Computed values

ZrOsP in P-62m
functional: DFT (r2SCAN)
calculated band gap: 0.00 eV
experimental value: band gap = 0 eV (C22 (Fe2P type), a metal, no gap)

Sc26Zn27 in Pm-3m, no spin
functional: DFT (r2SCAN)
calculated band gap: 0.00 eV

CdCl2 in P42/mnm
functional: an optimally tuned hybrid with spin-orbit coupling
calculated band gap: 5.57 eV
experimental value: CdCl2 (phase not stated): band gap = 6.7 eV (35 K, approximate, onset of interband transition above exciton peak, reflectance)

Ti10Sn2C9 in P-3m1
functional: DFT (r2SCAN)
calculated band gap: 0.00 eV

Ba7Hf4O13(O2)2 in C2/c
functional: hybrid DFT (HSE06)
calculated band gap: 4.81 eV

Ba6Cu4Sc3InO10S4 in Amm2
functional: hybrid DFT (HSE06)
calculated band gap: 2.96 eV
experimental value: Ba3Sc1.5In0.5O5Cu2S2 (alloy, I4/mmm): band gap = 2.8 eV (diffuse reflectance)

Si2S3 in R-3
functional: hybrid DFT (HSE06)
calculated band gap: 3.27 eV

Ba2ThTe4 in I-42d
functional: hybrid DFT (HSE06)
calculated band gap: 1.75 eV